| formula | space group | case | observed | theory | result |
|---|---|---|---|---|---|
| ordered In0.5Ga0.5Sb0.75P0.25 | R3m | +2% biaxial strain in the (0001) plane | - | PBEsol+D3(BJ) | total DOS at the Fermi energy 0.107 states/eV per atom |
| manganese(II) titanate-II | - | - | ordered moment = 3.9 μB (for Mn, 2 K, neutron diffraction) | mBJ | largest single-site spin moment (m_max) 4.374 μ_B |